When OsFeU2 (No. 198) is calculated with r²SCAN, the crystallographic density Dx is 17.34 g/cm3, the atomization energy per atom is 5.97 eV per atom and the density of states at the Fermi level is 1.28 per eV per atom.
When V2La4Ca3N8 (No. 139) is calculated with the learned potential PET-OMATPES, at its own relaxed structure and not DFT's, the volume after relaxation with a machine-learning potential only is 17.59 Å³ per atom, the MLIP formation energy of the MLIP-relaxed structure is -1.228 eV per atom and the MLIP E_hull (MLIP-relaxed structure) is 170 meV/atom.
When Cu(OH)F (P21/c) is calculated with r²SCAN, the maximum on-site magnetic moment is 0.70 μ_B, the magnetization is 0.00 T and the energy change from FM to the most stable non-FM ordering is -15 meV per magnetic atom.
When KNaSiF6 (sodium potassium fluorosilicate) (No. 131) is calculated with r²SCAN, the formation enthalpy is -3.4 eV per atom.
We ran r2SCAN+rVV10 on hydrogen bromide phase III and found that its magnitude of the lattice energy is 30.6 kJ mol⁻¹ and its lattice energy without dispersion correction is 17.7 kJ mol⁻¹.
When Th2S3-type dititanium trioxide is calculated with GGA-PBE, the K0 is 234 GPa. Experiment gives it a bulk modulus of 258.3 GPa (powder, synchrotron X-ray diffraction under pressure).
When BiAgK2 (No. 63) is calculated with r²SCAN, the crystallographic density Dx is 4.58 g/cm3, the E_compound − E_competing phases is -25 meV/atom and the atomization energy per atom is 2.14 eV per atom.
When TiNaKO3 (No. 15) is calculated with r2SCAN+rVV10, the K0 is 71 GPa.